Relaxed structures from a DFT study of Pt on As's site in As2Te3 (C2/m)

They can include metastable forms and reference structures, such as a clean host or a free molecule. Learned potentials proposed many of the starting structures, and made any amorphous part.

A periodic cell (As19PtTe30, charge +1), relaxed in r2SCAN+rVV10 with forces of up to 0.25 eV/Å left:
50
Lattice="-0.8559 0 9.9521 7.3066 -10.0542 0.0239 7.3066 10.0542 0.0239" pbc="T T T"
Te 5.484 -2.07 0.222
Te 5.485 2.074 0.22
Te 5.381 -6.094 0.362
Te 12.503 0.003 0.414
Te 5.38 6.105 0.357
As 10.013 0 1.31
As 2.992 -2.05 1.444
As 10.087 -4.005 1.474
As 2.997 2.05 1.45
As 10.087 4.008 1.469
Te 7.191 0 2.625
Te 7.504 4.214 2.749
Te 7.51 -4.206 2.767
Te 7.876 -8.275 3.203
Te 7.87 8.279 3.196
Te 3.843 -4.107 3.338
Te 3.858 4.114 3.34
Te 10.701 -1.928 3.37
Te 10.689 1.94 3.375
Te 4.315 0.001 3.48
As 8.236 -2.069 4.181
As 8.219 2.07 4.17
As 8.758 -6.027 4.426
As 8.74 6.024 4.412
Pt 1.797 -0.002 4.75
As 5.216 -1.946 5.579
As 5.204 1.957 5.575
As 5.198 -6.054 5.698
As 5.178 6.06 5.694
As 12.545 0.004 5.75
Te 2.651 -1.909 6.384
Te 2.642 1.909 6.385
Te 10 -3.962 6.582
Te 10.047 0.01 6.575
Te 10.019 3.968 6.58
Te 6.197 -4.046 7.127
Te 6.244 0.007 7.092
Te 6.189 4.056 7.117
Te 6.226 -8.06 7.223
Te 6.221 8.069 7.217
As 10.761 -1.983 8.517
As 10.766 1.994 8.523
As 3.612 -4.16 8.63
As 3.636 -0.003 8.632
As 3.616 4.156 8.637
Te 8.231 -2.087 9.523
Te 8.234 2.098 9.519
Te 1.161 0.003 9.731
Te 8.384 6.12 9.746
Te 8.388 -6.117 9.757

A periodic cell (As19PtTe30, charge -1), relaxed in r2SCAN+rVV10:
50
Lattice="-0.8559 0 9.9521 7.3066 -10.0542 0.0239 7.3066 10.0542 0.0239" pbc="T T T"
Te 5.364 -6.014 0.339
Te 5.259 -1.991 0.308
Te 12.686 0.003 0.333
Te 5.261 1.995 0.307
Te 5.361 6.018 0.339
As 10.049 -3.978 1.393
As 10.111 0.001 1.444
As 10.052 3.981 1.393
As 2.766 -1.943 1.555
As 2.77 1.942 1.558
Te 7.59 0.003 2.831
Te 7.56 4.027 2.849
Te 7.559 -4.024 2.851
Te 4.004 -0.001 3.075
Te 7.687 -8.252 3.259
Te 3.746 -4.036 3.313
Te 11.059 -1.989 3.293
Te 11.058 1.994 3.293
Te 3.748 4.035 3.314
Te 7.685 8.254 3.259
As 8.648 -2.027 4.303
As 8.647 2.031 4.302
As 8.659 -5.997 4.408
As 8.656 5.998 4.408
Pt 1.663 0 4.748
As 5.091 -1.988 5.626
As 5.081 1.995 5.623
As 5.222 -6.03 5.737
As 5.218 6.034 5.737
As 12.766 0.003 5.842
Te 2.497 -1.905 6.405
Te 2.49 1.906 6.406
Te 10.036 -3.969 6.521
Te 10.225 0.003 6.548
Te 10.041 3.975 6.524
Te 6.171 -3.919 7.12
Te 6.133 0.006 7.093
Te 6.17 3.923 7.116
Te 6.29 -7.977 7.328
Te 6.289 7.983 7.326
As 10.854 -1.961 8.565
As 3.405 0.001 8.62
As 10.852 1.966 8.563
As 3.485 -4.055 8.685
As 3.483 4.056 8.686
Te 8.265 -5.977 9.64
Te 8.303 -1.979 9.585
Te 8.304 1.982 9.582
Te 8.264 5.977 9.638
Te 0.916 0 9.68

A periodic cell (As19PtTe30, atomic moments summing to 0.6 μB), relaxed in r2SCAN+rVV10:
50
Lattice="-0.8559 0 9.9521 7.3066 -10.0542 0.0239 7.3066 10.0542 0.0239" pbc="T T T"
Te 5.378 -6.039 0.34
Te 5.371 -2.01 0.275
Te 12.649 0.003 0.341
Te 5.374 2.014 0.272
Te 5.379 6.049 0.338
As 10.087 -4.002 1.42
As 10.089 0.001 1.387
As 10.085 4.008 1.42
As 2.889 -1.965 1.508
As 2.895 1.968 1.511
Te 7.501 0.001 2.701
Te 7.554 -4.089 2.797
Te 7.547 4.091 2.791
Te 7.736 -8.255 3.22
Te 3.974 0 3.237
Te 7.73 8.26 3.22
Te 3.772 -4.064 3.318
Te 10.955 -1.972 3.315
Te 10.95 1.981 3.313
Te 3.782 4.067 3.318
As 8.512 -2.018 4.223
As 8.505 2.019 4.218
As 8.68 -6.003 4.391
As 8.668 6.004 4.386
Pt 1.689 0.002 4.742
As 5.177 -1.979 5.611
As 5.166 1.99 5.61
As 5.201 -6.034 5.713
As 5.194 6.039 5.711
As 12.643 0.007 5.788
Te 2.584 -1.909 6.388
Te 2.575 1.912 6.395
Te 10.019 -3.97 6.547
Te 10.025 3.977 6.547
Te 10.142 0.006 6.571
Te 6.188 -3.958 7.114
Te 6.221 0.005 7.081
Te 6.186 3.964 7.11
Te 6.267 -8.007 7.259
Te 6.265 8.019 7.252
As 10.828 -1.959 8.553
As 3.519 0 8.602
As 10.826 1.969 8.553
As 3.519 -4.086 8.661
As 3.521 4.088 8.665
Te 8.291 -2.012 9.567
Te 8.29 2.018 9.564
Te 8.323 -6.036 9.685
Te 1.039 0.001 9.673
Te 8.319 6.039 9.678

A periodic cell (As19PtTe30, charge +1), relaxed in r2SCAN+rVV10 with forces of up to 0.18 eV/Å left:
50
Lattice="-0.8559 0 9.9521 7.3066 -10.0542 0.0239 7.3066 10.0542 0.0239" pbc="T T T"
Te 5.355 -1.893 0.279
Te 5.355 1.892 0.278
Te 5.414 -6.017 0.377
Te 12.74 0.001 0.413
Te 5.418 6.016 0.373
As 10.185 -3.977 1.393
As 10.179 3.979 1.392
As 2.866 -2.012 1.457
As 10.246 0.002 1.479
As 2.869 2.012 1.459
Te 7.454 -4.022 2.726
Te 7.462 -0.002 2.728
Te 7.448 4.02 2.723
Te 7.48 -8.024 2.767
Te 7.479 8.024 2.764
Te 3.712 -4.018 3.43
Te 3.626 -0.005 3.423
Te 3.718 4.013 3.436
Te 10.945 -2.032 3.467
Te 10.941 2.032 3.467
As 8.44 -2.018 4.218
As 1.137 -0.002 4.22
As 8.434 2.015 4.216
As 8.526 -6.066 4.28
As 8.521 6.062 4.275
As 5.184 -2.152 5.568
As 5.182 2.15 5.563
As 5.299 -6.055 5.77
As 12.592 0.001 5.782
As 5.295 6.056 5.768
Te 10.124 -4.022 6.66
Te 2.786 -1.915 6.678
Te 10.149 0 6.676
Te 2.785 1.909 6.678
Te 10.129 4.022 6.659
Te 5.916 -0.002 7.127
Te 6.288 -4 7.194
Te 6.286 3.999 7.189
Te 6.292 -8.052 7.264
Te 6.291 8.052 7.262
Pt 3.602 -0.002 8.447
As 3.608 -4.075 8.579
As 10.937 -1.992 8.595
As 10.937 1.994 8.595
As 3.608 4.075 8.578
Te 8.386 -6.021 9.644
Te 1.208 -0.001 9.628
Te 8.383 6.016 9.637
Te 8.421 -1.985 9.66
Te 8.418 1.978 9.657

A periodic cell (As19PtTe30, charge -1), relaxed in r2SCAN+rVV10:
50
Lattice="-0.8559 0 9.9521 7.3066 -10.0542 0.0239 7.3066 10.0542 0.0239" pbc="T T T"
Te 5.4 -1.894 0.217
Te 5.423 1.923 0.167
Te 5.404 -6.014 0.318
Te 12.72 -0.002 0.319
Te 5.371 6.125 0.355
As 10.151 -4.019 1.334
As 2.904 -1.956 1.376
As 2.953 2.042 1.444
As 10.251 3.82 1.525
As 10.282 0.089 1.647
Te 7.65 -8.034 2.793
Te 7.482 -4.017 2.822
Te 7.515 0.031 2.879
Te 7.493 4.089 2.902
Te 7.609 8.068 2.927
Te 3.823 4.056 3.349
Te 3.843 0.082 3.364
Te 11.102 2.037 3.369
Te 3.889 -3.976 3.478
Te 11.013 -1.978 3.478
As 8.694 -6.076 4.323
As 8.533 -2.037 4.301
As 1.387 0.058 4.296
As 8.684 6.102 4.427
As 8.079 2.026 4.548
As 5.127 -2.241 5.414
As 5.627 2.089 5.508
As 5.04 -6.054 5.674
As 12.189 -0.007 5.664
As 5.149 6.059 5.696
Te 9.982 -4.034 6.615
Te 2.792 -1.857 6.602
Te 9.775 0.045 6.748
Te 9.898 4.055 6.697
Te 2.577 1.941 6.844
Te 6.062 -8.097 7.101
Te 6.187 -4.062 7.064
Te 6.041 0.023 7.101
Te 6.109 8.131 7.102
Te 6.285 4.103 7.174
Pt 3.674 0.013 8.395
As 3.539 3.963 8.452
As 3.52 -4.091 8.614
As 10.824 -2.002 8.65
As 10.851 1.949 8.577
Te 8.374 -6.008 9.644
Te 1.284 0.03 9.607
Te 8.33 -1.99 9.702
Te 8.346 6.131 9.676
Te 8.361 2.025 9.765

A periodic cell (As19PtTe30, charge -1, atomic moments summing to 1.2 μB), relaxed in r2SCAN+rVV10 with forces of up to 0.23 eV/Å left:
50
Lattice="-0.8559 0 9.9521 7.3066 -10.0542 0.0239 7.3066 10.0542 0.0239" pbc="T T T"
Te 5.377 1.915 0.199
Te 5.4 -6.079 0.408
Te 5.486 -2 0.359
Te 5.33 6.032 0.351
Te 12.604 0.006 0.49
As 2.961 -2.04 1.398
As 2.935 1.951 1.431
As 10.154 4.005 1.398
As 10.077 -4.039 1.45
As 10.058 0.008 1.48
Te 7.329 0.027 2.692
Te 7.406 4.092 2.651
Te 7.497 8.042 2.698
Te 7.472 -4.133 2.824
Te 7.566 -8.047 2.887
Te 3.697 -4.061 3.355
Te 10.833 -1.99 3.421
Te 3.692 -0.043 3.408
Te 3.835 4.055 3.357
Te 10.8 2.04 3.462
As 8.329 -2.05 4.189
As 1.199 -0.069 4.228
As 8.287 2.039 4.157
As 8.507 6.071 4.205
As 8.742 -6.205 4.439
As 5.182 2.286 5.537
As 5.37 -2.21 5.709
As 5.416 -6.092 5.84
As 12.595 0.011 5.826
As 5.281 6.161 5.803
Te 10.087 -3.958 6.632
Te 10.116 0.028 6.625
Te 2.763 1.994 6.554
Te 10.221 4.046 6.614
Te 2.914 -1.949 6.696
Te 5.974 0.038 7.064
Te 6.247 4.076 7.167
Te 6.327 -8.105 7.333
Te 6.383 -4.078 7.312
Te 6.263 8.112 7.33
Pt 3.732 -0.009 8.434
As 3.671 -4.093 8.602
As 10.864 1.981 8.621
As 3.535 4.109 8.551
As 10.827 -1.962 8.662
Te 8.34 -6.06 9.647
Te 1.32 0.009 9.582
Te 8.337 2.03 9.591
Te 8.425 6.046 9.576
Te 8.297 -1.974 9.651

A periodic cell (As19PtTe30, atomic moments summing to 0.6 μB), relaxed in r2SCAN+rVV10 with forces of up to 0.26 eV/Å left:
50
Lattice="-0.8559 0 9.9521 7.3066 -10.0542 0.0239 7.3066 10.0542 0.0239" pbc="T T T"
Te 5.383 -1.895 0.302
Te 5.336 1.877 0.267
Te 5.404 -6.05 0.403
Te 12.686 -0.008 0.429
Te 5.381 6.016 0.385
As 10.15 -4.035 1.404
As 2.853 1.984 1.444
As 10.157 3.99 1.38
As 2.896 -2.023 1.473
As 10.185 -0.015 1.481
Te 7.431 -4.052 2.728
Te 7.426 4.025 2.699
Te 7.48 8.013 2.735
Te 7.47 -8.033 2.773
Te 7.436 -0.015 2.753
Te 3.692 -4.048 3.394
Te 10.916 -2.028 3.444
Te 3.628 -0.014 3.431
Te 3.716 4.029 3.376
Te 10.9 2.031 3.468
As 8.419 -2.047 4.21
As 1.143 -0.022 4.2
As 8.402 2.029 4.199
As 8.51 6.05 4.235
As 8.549 -6.09 4.269
As 5.31 -2.192 5.646
As 5.261 2.229 5.604
As 5.375 -6.08 5.837
As 12.595 0 5.794
As 5.32 6.092 5.82
Te 10.127 -4.02 6.635
Te 2.86 1.928 6.649
Te 10.182 4.036 6.637
Te 2.878 -1.944 6.678
Te 10.131 0.003 6.66
Te 5.993 -0.02 7.144
Te 6.306 4.029 7.237
Te 6.315 -8.11 7.303
Te 6.355 -4.036 7.265
Te 6.293 8.08 7.289
Pt 3.643 -0.025 8.438
As 3.643 -4.093 8.589
As 10.886 -1.993 8.604
As 10.912 1.985 8.596
As 3.607 4.075 8.567
Te 8.379 -6.054 9.62
Te 8.37 -1.976 9.646
Te 1.236 -0.018 9.601
Te 8.385 1.986 9.629
Te 8.403 6.035 9.615

A periodic cell (As19PtTe30, charge +1), relaxed in r2SCAN+rVV10 with forces of up to 0.17 eV/Å left:
50
Lattice="-0.8559 0 9.9521 7.3066 -10.0542 0.0239 7.3066 10.0542 0.0239" pbc="T T T"
Te 5.368 -1.909 0.228
Te 5.382 1.884 0.226
Te 5.387 -6.039 0.388
Te 5.448 6.043 0.402
Te 12.747 -0.005 0.498
As 10.206 -3.923 1.404
As 2.896 2.058 1.433
As 10.122 3.891 1.384
As 2.904 -2.002 1.474
As 10.221 -0.02 1.487
Te 7.388 -0.026 2.605
Te 7.437 -4.046 2.674
Te 7.44 4.041 2.738
Te 7.545 -8.031 2.827
Te 7.552 8.041 2.889
Te 3.748 0.008 3.405
Te 3.75 4.05 3.441
Te 3.786 -4.055 3.456
Te 10.849 -2.017 3.497
Te 10.834 1.985 3.498
As 8.315 -2.008 4.158
As 8.314 1.96 4.171
As 8.562 -6.049 4.294
As 1.281 0.02 4.304
As 8.604 6.065 4.348
As 5.05 -2.168 5.443
As 5.145 2.136 5.529
As 5.32 -6.097 5.802
As 5.414 6.085 5.821
As 12.777 0.009 5.89
Te 10.217 -3.977 6.649
Te 10.281 -0.014 6.641
Te 2.687 -1.938 6.661
Te 2.752 1.944 6.69
Te 10.133 3.944 6.664
Te 6.232 -3.979 7.114
Te 5.846 -0.008 7.068
Te 6.312 3.981 7.176
Te 6.36 -8.028 7.39
Te 6.395 8.049 7.392
Pt 3.576 -0.015 8.429
As 3.574 -4.14 8.584
As 10.987 -1.971 8.606
As 10.977 1.964 8.629
As 3.647 4.13 8.584
Te 8.429 -5.996 9.636
Te 8.444 -1.99 9.61
Te 8.418 1.946 9.62
Te 1.193 -0.002 9.69
Te 8.37 5.995 9.674

A periodic cell (As39PtTe60, charge -1), relaxed in r2SCAN+rVV10:
100
Lattice="-14.6132 0 -0.0479 -6.4507 10.0542 -9.9761 -6.4507 -10.0542 -9.9761" pbc="T T T"
Te -14.783 -0.022 -19.636
As -17.274 0.083 -18.391
Te -19.972 -0.037 -17.09
Te -12.598 2.006 -17.065
Te -12.629 -1.992 -17.032
Te -23.687 0.036 -16.636
Te -16.39 2.009 -16.631
Te -16.419 -2.005 -16.539
As -11.601 -4.029 -15.551
As -11.542 4.041 -15.576
As -18.861 -2.045 -15.546
As -11.486 0.019 -15.516
As -19.405 1.98 -15.396
As -22.413 -2.137 -14.588
As -21.892 2.039 -14.531
As -15.11 -4.02 -14.376
As -15.224 -0.011 -14.399
As -15.152 4.043 -14.394
Te -17.559 -4.026 -13.354
Te -10.241 5.997 -13.35
Te -10.255 -6.038 -13.32
Te -10.123 -1.894 -13.296
Te -17.636 0.015 -13.292
Te -17.574 4.025 -13.341
Te -10.274 1.901 -13.161
Te -21.316 -4.039 -12.958
Te -14.009 -6.028 -12.871
Te -14.052 -1.973 -12.881
Te -14.095 1.996 -12.879
Te -14.014 6.02 -12.867
Te -21.484 -0.001 -12.825
Te -21.293 4.049 -12.84
Pt -9.281 -0.008 -11.542
As -9.384 3.925 -11.494
As -16.61 -6.049 -11.399
As -9.32 -4.071 -11.354
As -16.651 -2.007 -11.415
As -16.59 1.997 -11.447
As -16.647 6.022 -11.412
As -9.319 -8.06 -11.343
As -9.314 8.017 -11.307
Te -11.7 -0.003 -10.357
Te -19.149 -6.022 -10.322
Te -11.854 -3.983 -10.333
Te -19.175 -2.005 -10.288
Te -19.187 2.018 -10.275
Te -11.864 4.028 -10.258
Te -19.152 6.039 -10.292
Te -11.849 8.014 -10.287
Te -11.821 -8.054 -10.225
Te -8.41 -1.914 -9.776
Te -8.413 1.878 -9.796
Te -15.63 -8.029 -9.671
Te -15.642 -4.006 -9.681
Te -15.638 -0.007 -9.693
Te -15.659 4.01 -9.681
Te -15.635 8.032 -9.668
Te -8.325 -6.005 -9.636
Te -8.34 6.027 -9.609
As -18.204 -8.028 -8.565
As -18.152 -4.032 -8.575
As -10.922 -2.029 -8.614
As -18.169 -0.013 -8.571
As -10.874 2.002 -8.561
As -18.192 3.958 -8.635
As -10.889 6.024 -8.609
As -18.147 8.09 -8.567
As -10.82 -6.141 -8.412
Te -13.518 -6.021 -7.089
Te -6.182 -3.997 -7.091
Te -13.481 -2.017 -7.104
Te -6.169 0.002 -7.058
Te -13.484 1.985 -7.114
Te -6.193 4.007 -7.056
Te -13.497 6.013 -7.093
Te -17.266 -6.049 -6.65
Te -9.92 -4.023 -6.611
Te -17.247 -2.02 -6.635
Te -9.934 -0.009 -6.618
Te -17.248 2.008 -6.635
Te -9.927 4.009 -6.619
Te -17.265 6.056 -6.533
As -12.361 -4.021 -5.573
As -5.077 -2.013 -5.556
As -12.38 -0.018 -5.603
As -12.386 3.997 -5.615
As -5.064 2.003 -5.535
As -15.945 -4.032 -4.412
As -8.627 -2.013 -4.391
As -15.94 -0.022 -4.392
As -8.64 2.004 -4.414
As -15.967 3.976 -4.418
Te -11.076 -2.006 -3.375
Te -11.072 2.004 -3.353
Te -3.776 -0.008 -3.331
Te -14.854 -2.035 -2.905
Te -7.543 0.001 -2.885
Te -14.85 1.989 -2.91
As -10.14 0.018 -1.41
Te -12.684 -0.008 -0.335

A periodic cell (As19PtTe30, charge +1), relaxed in r2SCAN+rVV10 with forces of up to 0.31 eV/Å left:
50
Lattice="-0.8559 0 9.9521 7.3066 -10.0542 0.0239 7.3066 10.0542 0.0239" pbc="T T T"
Te 5.274 -1.878 0.247
Te 5.273 1.883 0.251
Te 5.37 -6.018 0.364
Te 12.692 -0.005 0.43
Te 5.361 6.009 0.356
As 10.121 -3.942 1.376
As 2.787 -2.039 1.432
As 2.789 2.032 1.436
As 10.129 3.939 1.375
As 10.182 0.003 1.459
Te 7.373 -4.008 2.68
Te 7.358 0.009 2.655
Te 7.38 4.012 2.689
Te 7.422 -8.022 2.784
Te 7.421 8.015 2.786
Te 3.671 -4.026 3.4
Te 3.584 -0.002 3.373
Te 3.656 4.025 3.398
Te 10.846 -2.02 3.454
Te 10.855 2.02 3.454
As 8.326 -1.991 4.167
As 1.104 -0.004 4.226
As 8.336 1.994 4.173
As 8.471 -6.049 4.27
As 8.481 6.042 4.27
As 5.046 -2.144 5.506
As 5.041 2.139 5.503
As 5.313 -6.072 5.789
As 5.31 6.07 5.785
As 12.697 -0.005 5.854
Te 10.118 -3.998 6.625
Te 10.214 0 6.63
Te 10.123 3.998 6.63
Te 2.648 -1.942 6.665
Te 2.639 1.941 6.655
Te 5.784 0.005 7.072
Te 6.216 3.962 7.146
Te 6.219 -3.965 7.153
Te 6.312 -8.034 7.35
Te 6.315 8.025 7.35
Pt 3.516 0.005 8.41
As 3.537 -4.091 8.575
As 10.912 -1.996 8.586
As 10.915 1.986 8.586
As 3.53 4.085 8.57
Te 8.316 -5.994 9.625
Te 8.382 -1.972 9.61
Te 8.383 1.976 9.607
Te 8.319 5.989 9.624
Te 1.122 -0.004 9.653

A periodic cell (As19PtTe30, charge +1), relaxed in r2SCAN+rVV10 with forces of up to 0.26 eV/Å left:
50
Lattice="-0.8559 0 9.9521 7.3066 -10.0542 0.0239 7.3066 10.0542 0.0239" pbc="T T T"
Te 5.272 -1.879 0.252
Te 5.279 1.894 0.257
Te 5.358 -6.012 0.381
Te 5.376 6.04 0.377
Te 12.698 0.02 0.452
As 10.137 -3.912 1.386
As 2.779 -2.032 1.432
As 10.12 3.939 1.393
As 10.179 0.012 1.453
As 2.801 2.062 1.451
Te 7.325 -0.001 2.58
Te 7.364 -4.004 2.662
Te 7.342 4.014 2.652
Te 7.422 -8.002 2.794
Te 7.411 8.039 2.783
Te 3.637 -4.031 3.383
Te 3.6 0.005 3.368
Te 3.66 4.047 3.407
Te 10.811 -2.002 3.47
Te 10.791 2.019 3.464
As 8.279 -1.969 4.14
As 8.259 1.979 4.136
As 1.122 0.012 4.226
As 8.466 -6.022 4.268
As 8.449 6.048 4.251
As 5.064 -2.124 5.527
As 5.066 2.148 5.515
As 5.387 -6.062 5.824
As 5.418 6.1 5.842
As 12.816 0.01 5.905
Te 10.206 -3.973 6.62
Te 10.31 0.01 6.603
Te 10.18 3.994 6.614
Te 2.655 -1.935 6.663
Te 2.666 1.959 6.673
Te 5.791 0.006 7.088
Te 6.25 -3.936 7.183
Te 6.261 3.955 7.179
Te 6.376 -8.006 7.423
Te 6.401 8.049 7.447
Pt 3.515 0.007 8.421
As 3.538 -4.09 8.576
As 10.946 -1.965 8.594
As 10.928 2.003 8.588
As 3.554 4.117 8.576
Te 8.341 -5.971 9.63
Te 8.413 -1.959 9.589
Te 8.4 1.967 9.585
Te 8.32 5.987 9.626
Te 1.117 0.02 9.663

A periodic cell (As39PtTe60, charge +1), relaxed in r2SCAN+rVV10:
100
Lattice="-14.6132 0 -0.0479 -6.4507 10.0542 -9.9761 -6.4507 -10.0542 -9.9761" pbc="T T T"
Te -14.854 -0.008 -19.639
As -17.381 -0.001 -18.58
Te -12.687 -2.017 -17.127
Te -20.006 0.002 -17.097
Te -12.694 2.009 -17.135
Te -23.788 0 -16.699
Te -16.475 -2.026 -16.644
Te -16.471 1.999 -16.646
As -11.641 -4.033 -15.627
As -18.914 -2.028 -15.63
As -11.603 0.001 -15.617
As -18.908 2.032 -15.622
As -11.664 4.038 -15.646
As -22.453 -2.121 -14.578
As -22.429 2.078 -14.552
As -15.148 -4.046 -14.406
As -15.165 -0.02 -14.394
As -15.146 4.011 -14.414
Te -17.577 -4.023 -13.373
Te -17.575 4.011 -13.381
Te -10.272 -6.039 -13.349
Te -10.184 -1.905 -13.308
Te -17.593 -0.002 -13.337
Te -10.188 1.899 -13.309
Te -10.264 6.016 -13.347
Te -21.361 -4.044 -12.973
Te -21.352 4.013 -12.957
Te -14.062 -6.047 -12.904
Te -14.064 -2.018 -12.898
Te -21.596 0.004 -12.888
Te -14.068 1.983 -12.904
Te -14.059 6.011 -12.905
Pt -9.339 -0.005 -11.563
As -9.366 -8.066 -11.418
As -16.659 -6.053 -11.449
As -9.332 -4.06 -11.409
As -16.64 -2.029 -11.447
As -16.635 1.992 -11.447
As -9.342 4.032 -11.405
As -16.658 6.012 -11.446
As -9.365 8.009 -11.412
Te -19.203 -6.024 -10.37
Te -11.763 -0.016 -10.381
Te -19.196 6.006 -10.359
Te -11.894 -8.047 -10.324
Te -11.883 -4.015 -10.334
Te -19.197 -2.009 -10.341
Te -19.196 2.01 -10.329
Te -11.881 3.996 -10.341
Te -11.893 8.017 -10.332
Te -8.445 -1.883 -9.811
Te -8.456 1.87 -9.807
Te -15.695 -8.045 -9.71
Te -8.38 -6.015 -9.681
Te -15.684 -4.031 -9.714
Te -15.656 -0.008 -9.717
Te -15.676 4.014 -9.719
Te -8.375 5.995 -9.675
Te -15.691 8.036 -9.714
As -18.238 -8.039 -8.657
As -18.218 -3.984 -8.656
As -18.215 3.979 -8.662
As -10.921 -6.03 -8.601
As -10.945 -2.014 -8.592
As -18.182 -0.004 -8.602
As -10.945 2.009 -8.592
As -10.92 6.032 -8.595
As -18.231 8.058 -8.649
Te -13.527 -6.024 -7.158
Te -6.25 -3.981 -7.17
Te -13.524 6.02 -7.161
Te -13.533 -2.006 -7.145
Te -6.215 0.008 -7.121
Te -13.534 2.007 -7.14
Te -6.221 3.986 -7.138
Te -9.989 -4.031 -6.666
Te -17.318 -2.023 -6.68
Te -10.013 -0.009 -6.651
Te -17.295 2.002 -6.677
Te -9.987 4.006 -6.672
Te -17.354 -6.058 -6.639
Te -17.327 6.054 -6.609
As -12.435 -4.011 -5.652
As -12.429 4.007 -5.651
As -5.148 -2 -5.628
As -12.444 0.001 -5.629
As -5.116 2.006 -5.608
As -15.978 -4.021 -4.437
As -8.695 -2.032 -4.433
As -15.964 -0.025 -4.409
As -8.696 1.989 -4.432
As -15.994 3.974 -4.445
Te -11.129 -2.019 -3.404
Te -3.802 -0.014 -3.367
Te -11.13 2.005 -3.407
Te -14.901 -2.031 -2.913
Te -7.613 -0.02 -2.923
Te -14.907 1.99 -2.916
As -10.194 -0.017 -1.468
Te -12.749 -0.015 -0.38

A periodic cell (As19PtTe30, charge -1), relaxed in r2SCAN+rVV10 with forces of up to 0.20 eV/Å left:
50
Lattice="-0.8559 0 9.9521 7.3066 -10.0542 0.0239 7.3066 10.0542 0.0239" pbc="T T T"
Te 5.36 1.871 0.169
Te 5.321 6.014 0.328
Te 5.398 -6.095 0.387
Te 5.513 -2.001 0.377
Te 12.614 -0.011 0.461
As 10.134 3.969 1.315
As 10.06 -4.094 1.399
As 2.996 -2.072 1.432
As 10.082 -0.028 1.435
As 2.895 1.927 1.378
Te 7.403 4.045 2.599
Te 7.516 8.015 2.642
Te 7.438 -4.097 2.736
Te 7.339 -0.033 2.675
Te 7.546 -8.054 2.891
Te 3.686 -4.078 3.334
Te 10.862 -1.989 3.348
Te 3.818 4.09 3.252
Te 3.686 -0.047 3.387
Te 10.8 2.035 3.433
As 8.298 2.018 4.127
As 8.363 -2.06 4.153
As 1.199 -0.094 4.199
As 8.495 6.041 4.159
As 8.756 -6.185 4.395
As 5.162 2.368 5.482
As 5.419 -2.24 5.693
As 12.665 0.026 5.826
As 5.316 6.185 5.799
As 5.531 -6.089 5.867
Te 2.788 2.043 6.473
Te 10.109 -3.948 6.6
Te 10.172 0.029 6.579
Te 10.317 4.056 6.564
Te 2.948 -1.958 6.686
Te 5.98 -0.081 7.058
Te 6.247 4.08 7.146
Te 6.44 -4.083 7.342
Te 6.284 8.096 7.341
Te 6.388 -8.151 7.384
Pt 3.755 -0.096 8.447
As 3.552 4.11 8.519
As 3.686 -4.116 8.57
As 10.805 -1.965 8.62
As 10.898 1.967 8.584
Te 1.321 -0.028 9.549
Te 8.354 2.04 9.522
Te 8.438 6.049 9.538
Te 8.342 -6.085 9.611
Te 8.271 -1.932 9.585

A periodic cell (As39PtTe60, charge -1), relaxed in r2SCAN+rVV10:
100
Lattice="-14.6132 0 -0.0479 -6.4507 10.0542 -9.9761 -6.4507 -10.0542 -9.9761" pbc="T T T"
Te -14.803 -0.001 -19.614
As -17.336 0.021 -18.54
Te -12.637 -2.019 -17.085
Te -19.939 0.024 -17.052
Te -12.584 2 -16.945
Te -23.709 -0.014 -16.652
Te -16.412 -2.01 -16.623
Te -16.401 2.017 -16.612
As -11.591 -4.026 -15.595
As -18.842 -2.017 -15.589
As -18.827 2.038 -15.565
As -11.514 -0.052 -15.526
As -11.373 3.84 -15.29
As -22.434 2.09 -14.556
As -22.33 -2.069 -14.454
As -15.064 4.045 -14.366
As -15.102 -4.017 -14.345
As -15.071 0.006 -14.335
Te -10.225 1.975 -13.412
Te -17.497 4.049 -13.362
Te -10.243 6.076 -13.364
Te -10.201 -5.994 -13.303
Te -17.538 -4.002 -13.335
Te -17.522 0.019 -13.321
Te -10.074 -1.907 -13.218
Te -21.338 4.023 -12.959
Te -21.25 -4.036 -12.874
Te -14.003 6.057 -12.868
Te -14.018 -6.008 -12.835
Te -14.003 -1.988 -12.829
Te -21.566 0.023 -12.831
Te -13.989 2.003 -12.834
Pt -9.237 -0.062 -11.468
As -9.318 -8.014 -11.395
As -16.637 -6.002 -11.352
As -16.623 -2.025 -11.355
As -16.627 2.007 -11.398
As -9.319 4.042 -11.404
As -16.606 6.036 -11.411
As -9.307 8.061 -11.377
As -9.204 -4.031 -11.284
Te -11.659 0.003 -10.352
Te -11.847 -8.018 -10.293
Te -19.186 -6.02 -10.3
Te -11.79 -3.989 -10.29
Te -19.182 -1.959 -10.333
Te -19.168 2.067 -10.345
Te -11.855 4.026 -10.321
Te -19.151 6.053 -10.344
Te -11.846 8.055 -10.295
Te -8.436 1.881 -9.83
Te -15.663 -8.029 -9.664
Te -15.657 0.008 -9.66
Te -15.649 4.03 -9.671
Te -8.34 5.982 -9.684
Te -15.657 8.061 -9.678
Te -8.306 -6.055 -9.612
Te -15.674 -4.011 -9.642
Te -8.283 -2.053 -9.565
As -18.214 -8.046 -8.559
As -10.863 -6.012 -8.561
As -18.221 -0.007 -8.577
As -10.9 2.004 -8.593
As -18.19 4.008 -8.61
As -10.886 6.037 -8.576
As -18.204 8.048 -8.609
As -18.31 -4.008 -8.526
As -10.816 -2.005 -8.538
Te -13.457 -6.006 -7.124
Te -6.171 -4.007 -7.064
Te -13.472 -1.982 -7.125
Te -6.194 0.068 -7.091
Te -13.49 2.018 -7.109
Te -6.192 4.013 -7.095
Te -13.466 6.033 -7.121
Te -17.326 -1.99 -6.677
Te -17.243 -6.014 -6.64
Te -9.944 -4.001 -6.622
Te -9.938 0.031 -6.64
Te -17.272 2.033 -6.649
Te -9.929 4.04 -6.636
Te -17.295 6.057 -6.607
As -12.402 -3.988 -5.614
As -5.158 -2.064 -5.596
As -12.383 0.016 -5.618
As -5.104 2.015 -5.576
As -12.368 4.013 -5.616
As -15.953 -3.977 -4.428
As -8.648 -1.974 -4.4
As -15.945 0.017 -4.399
As -8.649 2.045 -4.371
As -15.929 4.014 -4.392
Te -11.075 -1.99 -3.374
Te -11.09 2.031 -3.375
Te -3.766 0.019 -3.334
Te -14.869 -1.989 -2.894
Te -7.571 0.022 -2.871
Te -14.853 2.011 -2.888
As -10.169 0.016 -1.43
Te -12.714 0.021 -0.328
